Simulation summary

β-Li3N (P63/mmc) by DFT-PBEsol → elastic constant C13 16.87 GPa, elastic constant C33 180.5 GPa, elastic constant C44 43.84 GPa, Poisson's ratio (Hill average) 0.218, longitudinal speed of sound in a polycrystal 8.782 km/s, transverse speed of sound in a polycrystal 5.276 km/s
calcium zinc antimonide (CaZn2Sb2) (P-3m1) by DFT-PBEsol → volume 24.8 Å³/atom [measured: volume 25.50 Å³/atom (diffraction)]
gold nickel silicide (AuNi2Si) (Fm-3m) by DFT-r2SCAN → density of states within about 0.2 eV of the Fermi level 0.481 states/eV per atom, mean Fermi velocity 6.989 10⁵ m/s
intermetallic AgTaW2 (Cmm2) by PET-OMat-S (machine-learned potential) (remark: doubtful: the cell is unstable against strain in DFT) → shear modulus (Hill average) 33.24 GPa, Young's modulus (Hill average) 94.23 GPa, Poisson's ratio (Hill average) 0.418, longitudinal speed of sound in a polycrystal 3.825 km/s, transverse speed of sound in a polycrystal 1.438 km/s, elastic Debye temperature 189.1 K
beryllium zinc selenide (BeZn2Se3) (I-4m2) by DFT-PBEsol → volume 20.5 Å³/atom
AlB2-type B2Mg, uniaxial strain ∥ [11-20]: -0.5% by PET-OMat-S (machine-learned potential) → volume 9.6 Å³/atom [measured: unstrained B2Mg (P6/mmm): volume 9.68 Å³/atom (diffraction)]
rock-salt YAs (Fm-3m) by DFT-PBE → volume 24.8 Å³/atom [measured: volume 24.21 Å³/atom (diffraction)]
SrMg2As2 (P-3m1) by PET-OMAD-S (machine-learned potential) → elastic constant C44 40.36 GPa, Poisson's ratio (Hill average) 0.202, longitudinal speed of sound in a polycrystal 4.947 km/s, transverse speed of sound in a polycrystal 3.024 km/s, elastic Debye temperature 342.0 K